Simulation summary

chromium phosphide [I41md] | r2SCAN | atomic volume: 12.1 Å³/atom [measured: CrP (Pnma): volume 12.47 Å³/atom (diffraction)]
Na3InP2 [Ibam] | r2SCAN | longest Na bond length in the first coordination shell: 3.735 angstrom
Sr2MnCdO2Se2 [Cm] | r2SCAN | ΔE_f: -1.99 eV atom⁻¹
calcium tungstate [I41/a], shear strain of +1.5% between the [001] and [110] directions | SOGGA | elastic strain energy: 0.249 meV atom⁻¹ | shear stress: 0.414 GPa